At the PBE level, the (111) facet of calcium chloride (CaCl2) (Fm-3m) (3.8-Å-thick slab) shows a calculated electronic band gap of 4.91 eV. When bulk CaCl2 (Pnnm) is measured, the band gap is 10.5 eV (single crystal, XPS and quantum yield).
At the LDA level, Zr3TiGe4Si4 (C222) shows a calculated electronic band gap of 0.00 eV.
According to HSE06@PBE, the (11-20) surface of ferroelectric LiTaO3 (R3c) (10.4 Å film) has a calculated electronic band gap of 5.28 eV. When bulk LiTaO3 (R3c) is measured, the band gap is 4.64 eV (optical absorption edge).
At the LDA level, the (010) surface of SnSiO4 (Cmmm) (6.5 Å film) shows a calculated electronic band gap of 1.43 eV.
At the HSE06@PBE level, boron nitride (BN) (P-6m2) shows a calculated electronic band gap of 5.63 eV. In the lab, it shows an optical gap of 6.04 eV (deep-UV cryogenic micro-photoluminescence of the exciton).
According to PBE+D3, Al3GaP4 (P-43m) has a calculated electronic band gap of 1.63 eV.
At the PBE level, GeHf2SnSi2N8 (Pm) shows a calculated electronic band gap of 1.90 eV.
At the revPBE level, Zr2TiSnO8 (I-4m2) shows a calculated electronic band gap of 3.43 eV.
At the r2SCAN level, a sheet of Sn2WCrS8 (Pmm2) (1 layer) shows a calculated electronic band gap of 0.00 eV.
At the LDA level, a nanosheet of cadmium chloride (CdCl2) (R-3m) (number of layers: 2) shows a calculated electronic band gap of 3.46 eV. Experiment gives bulk CdCl2 (R-3m) a band gap of 6.4 eV (single crystal, near-normal-incidence reflectance).
At the PBE level, the rock-salt lead selenide(110) surface (Fm-3m) (8.7-Å-thick slab) shows a calculated electronic band gap of 1.15 eV. As measured, bulk PbSe (cubic, Fm-3m) has a band gap of 0.28 eV.
At the PBE level, Zn2ZrTiO6 (C2/m) shows a calculated electronic band gap of 2.28 eV.
According to PBE, Lu8Te (P-62m) has a calculated electronic band gap of 0.00 eV.
At the HSE06@PBE level, the (010) surface of SnSi5 (Imm2) (11.9 Å film, hydrogen-capped) shows a calculated electronic band gap of 1.23 eV.
At the LAK level, tantalum pentoxide (Ta2O5) (Pmmn) shows a calculated electronic band gap of 2.94 eV. Measurements on Ta2O5 (phase not stated) find a band gap of 3.9 eV.
According to HSE06@PBE, germanium nitride (Ge3N4) (I-43d) has a calculated electronic band gap of 2.96 eV.